1. Ba3Si2B6O16 [P-1, #2]: r2SCAN net moment 0.00 μB per atom
2. aluminum chloride (11-2) [C2/m, #12]: r2SCAN+rVV10 surface energy 0.20 J/m²
3. Cu2MgIn2S5 [C222_1, #20]: Meep, on r2SCAN with the gap of HSE06 wire-grid extinction ratio at 248 nm 20.6 dB, wire-grid transmittance at 248 nm 52 %
4. WO(PO4) [Pna2_1, #33]: r2SCAN+U volume 14.0 Å³ per atom [experiment: volume = 13.67 Å³/atom (diffraction)]
5. CrTa3S6 [P6_322, #182]: r2SCAN+rVV10 energy of formation -1.28 eV per atom
6. Ti2PTe2 [R-3m, #166]: Eliashberg theory (on r2SCAN's linear response, with PBEsol's spin-orbit correction) Sommerfeld coefficient γ in r2SCAN, with any correction for spin-orbit coupling 5.83 mJ/(mol K²), superconducting temperature by anisotropic Eliashberg theory in r2SCAN, with any correction for spin-orbit coupling 0.0 K, electron-phonon coupling λ 0.322, superconducting temperature by isotropic Eliashberg theory in r2SCAN, with any correction for spin-orbit coupling 0.0 K, product of λ and the phonons' mean square energy in r2SCAN, with any correction for spin-orbit coupling 200 meV², logarithmic mean energy of the phonons that couple 20.5 meV
7. ordered ZnTe0.5S0.5 [Cm, #8]: r2SCAN energy of formation -0.72 eV per atom
8. Ca5Au2 (11-1) [C2/c, #15]: r2SCAN work function 2.83 eV
9. Li2SrSiTe4 [I-42m, #121]: r2SCAN volume 30.3 Å³ per atom
10. VTe4 [P4/mcc, #124]: r2SCAN+rVV10 largest atomic moment 1.83 μB, magnetisation 0.00 T, lead of parallel spins over the best other order -58 meV per magnetic atom
11. ZrNi3Ga2 [P6_3/mmc, #194]: r2SCAN, from the optical spectrum plasma energy of the free electrons 3.63 eV
12. rhodium: r2SCAN phonon-limited resistivity at 300 K along the best direction in r2SCAN 4.58 μΩ cm, ratio of the highest to the lowest resistivity by direction in r2SCAN 1.00, phonon-limited resistivity at 77 K by Ziman's formula in r2SCAN 0.56 μΩ cm, rise of the phonon-limited resistivity with temperature at 300 K in r2SCAN 0.372 % per K, Drude lifetime of the electrons at 300 K in r2SCAN 10.0 fs, plasma energy in r2SCAN 10.32 eV [experiment: plasma energy = 5.19 eV (from infrared Drude fit, optical)]